[r2SCAN+U] ilmenite-type VCuO3 (R-3, rhombohedral): formation energy from the elements = -1.80 eV per atom
[G₀W₀@r2SCAN (with r2SCAN's spin-orbit coupling added)] Ag2BaSiS4 (I222, orthorhombic): calculated spin-orbit-corrected G0W0 minimum direct gap = 2.59 eV, calculated G0W0+SOC direct–fundamental gap difference = 0.47 eV
[r2SCAN+rVV10] zircon-type lanthanum vanadate: CBM effective mass = 1.28 mₑ
[r2SCAN0] Y8TcSi7O28 (Cm): crystallographic density Dx = 4.20 g/cm^3, energy relative to the most stable decomposition products = 62 meV per atom
[r2SCAN] GaInTe3 (Cc, monoclinic): average volume per atom = 34.7 Å³/atom
[r2SCAN] TlBi16Mg7O48 (Fmmm), (010) surface: E_surf = 0.99 J/m2
[r2SCAN] MoW8 (I4/mmm, tetragonal): calculated bandgap energy = 0.00 eV
[r2SCAN] GaZr4N3 (P63/mmc), interstitial B: binding energy Eb of one inserted B atom = -0.33 eV, lattice volume expansion due to a single boron interstitial = -2.2 Å³, change in total magnetization of the cell upon insertion of one B atom = 0.00 μB
[r2SCAN+rVV10] Ge4TeSe3 (Pmn21, orthorhombic), (100) facet: E_vac − E_CBM (semilocal DFT) = 3.87 eV, ionisation energy I at the semilocal level = 4.54 eV
[r2SCAN+rVV10] Tl2ZrTe3 (C2/m), elements: metals: minimum anti-site pair energy = 0.98 eV
[r2SCAN+U] Ti3NiZnMgO9 (P3, trigonal): calculated bandgap energy = 3.46 eV
[r2SCAN+rVV10] Sn7RhAg16Te8S16 (P1, triclinic), (2-10) facet (remark: may be polar): E_surf = 0.58 J/m2
[HSE06] chalcopyrite MgSiN2 (I-42d): calculated bandgap energy = 4.74 eV; vs experimental value: MgSiN2 (wurtzite-type superstructure, orthorhombic, Pna21): band gap 5.6 eV (powder, X-ray absorption and emission spectroscopy)
[RPBE] L12 AuCu3, (111) facet: E_surf = 0.93 J/m2
[DD-RSH-CAM with spin-orbit coupling] Cd4MgS5 (I-4, tetragonal): calculated DD-RSH-CAM minimum direct gap minus fundamental gap = 0.00 eV
[RPBE] GaNa6As3 (P-1, triclinic), (001) facet (remark: relaxed again to a volume 10% larger than its try's): ΔE_ads(CO) at the RPBE level = -0.23 eV
[r2SCAN] Hf3ZrO (R-3): net magnetic moment μ = 0.00 Bohr magnetons per atom
[RPBE] HgAuPd2 (Fm-3m, cubic), (110) facet: ΔE_ads(CO) at the RPBE level = -0.88 eV, ΔE_ads(COOH) at the RPBE level = -0.01 eV, CO adsorption energy minus COOH adsorption energy using the RPBE functional = -0.88 eV
[r2SCAN] Sn2Pd5Mn3 (R-3m, rhombohedral): elongation ratio of the Wulff shape = 1.01, Wulff shape flatness = 1, Wulff-shape surface energy Σγ_hkl A_hkl/ΣA_hkl = 1.177 J/m2, formation energy of a 5 nm nanoparticle = -0.361 eV per atom
[r2SCAN, harmonic] W5B18P (P3m1): r2SCAN frequency of the lowest optical mode at Γ (negative values denote imaginary frequencies) = -138 cm-1, max. phonon frequency at q = 0 (r2SCAN, without NAC) = 990 cm-1, r2SCAN frequency of the softest cell-doubling mode (imaginary shown as negative) = -139 cm-1, frequency of the most unstable phonon mode from r2SCAN (negative, or 0 if all modes are stable) = -139 cm-1, maximum phonon wavenumber at the r2SCAN level = 991 cm-1
[r2SCAN] RhPdO2 (R-3m, rhombohedral), (11-23) facet: work function = 4.84 eV
[PBEsol] B20 CrGe (P213): average volume per atom = 13.0 Å³/atom
[PBEsol] WTi9Sc8B36 (R-3m, rhombohedral): calculated bandgap energy = 0.00 eV
[r2SCAN+U] FeMgCaNaSi4O12 (C2, monoclinic): largest atomic magnetic moment = 4.03 μB, μ_0M_s = 0.00 T, energy by which FM order is favored over the best competing order = -4 meV per magnetic atom